Task: estimate the GGA-PBEsol result for ordered In0.75Ga0.25P0.5As0.5 (space group Amm2, no. 38) (remark: without LO-TO splitting).
Answer: highest phonon wavenumber at q = 0 (without LO–TO splitting) 323 1/cm

As measured, unstrained AgAlSe2 (I-42d) has a band gap of 2.7 eV (powder, diffuse reflectance).
Q: What does DD-RSH-CAM give for silver aluminum selenide (AgAlSe2) (space group P3m1, no. 156) (uniaxially strained by +1% along [1-100])?
A: The theoretical band gap Eg is 1.91 eV.

Q: What does GGA-PBEsol give for Ga3RuFe2 (space group P4/mmm, no. 123)?
A: The C13 is 170.9 GPa, the C33 is 287.2 GPa, the C44 is 125.4 GPa, the maximum local spin moment is 0.814 μ_B, the Voigt-Reuss-Hill Poisson ratio ν_VRH is 0.300 and the polycrystalline longitudinal elastic wave velocity vl is 5.731 km/s.

Task: estimate the HSE result for CdInPS (space group R3m) (+2.4% uniaxial strain along [0001]).
Answer: theoretical band gap Eg 1.42 eV

Q: What does LDA give for CuRhIrSi (space group F-43m, no. 216)?
A: The density of states within about 0.2 eV of the Fermi energy is 0.336 states/eV per atom and the ⟨vF⟩ is 6.358 10⁵ m/s.

Q: What does evGW0@r2SCAN give for Al3NAs2 (space group I-4m2, no. 119) (+1.5% isotropic strain within the (001) plane)?
A: The theoretical band gap Eg is 1.46 eV.

Task: estimate the PET-OMat-S (machine-learned potential) result for AuCaSb (space group P6_3mc, no. 186) (uniaxially strained by -1.2% along [1-100]).
Answer: minimum optical phonon frequency ω_min at the Γ point (imaginary modes negative) 44.44 1/cm

Task: estimate the optB88-vdW result for ordered Hf0.5Zr0.5SiAs (space group P4mm, no. 99).
Answer: average volume per atom 18.3 Å³/atom

Q: What does GGA-PBEsol give for Ta2MoIr (space group P4/mmm) (on the lattice of Ta2MoCo) (remark: doubtful: differences from other cells or methods may come from unequal k-meshes, smearings or other settings)?
A: The minimum optical phonon frequency ω_min at the Γ point (imaginary modes negative) is 120.9 1/cm.

Task: estimate the HSE12s result for HfNb3PdIn (space group P1).
Answer: density of states within about 0.4 eV of the Fermi energy 0.655 states/eV per atom

Task: estimate the TASK result for monochlorosilane (SiH3Cl) (space group Cmc2_1, no. 36) (P = 4 GPa).
Answer: theoretical min. direct gap 7.112 eV

Q: What does GGA-PBEsol give for Nb4GePN2 (space group P-6m2, no. 187)?
A: The bulk resistivity at room temperature is 33.7 μΩ-cm.

Task: estimate the r2SCAN+SOC result for Cu5Ag (space group P-62m, no. 189).
Answer: average volume per atom 12.5 Å³/atom

Task: estimate the DD-r2SCANH result for CaAl2C2 (space group P-3m1).
Answer: theoretical min. direct gap 2.960 eV

Q: What does PET-MAD-S 1.6+D3(BJ) (machine-learned potential) give for ordered Mg0.25Zn0.5Cd0.25Te0.25S0.25Se0.5 (space group Pm, no. 6)?
A: The polycrystalline transverse sound velocity is 2.109 km/s and the Debye temperature (elastic) is 240.0 K.

Q: What does r²SCAN give for Ga2AgLiTe4 (space group I-42m, no. 121)?
A: The E_f is -0.52 eV/atom.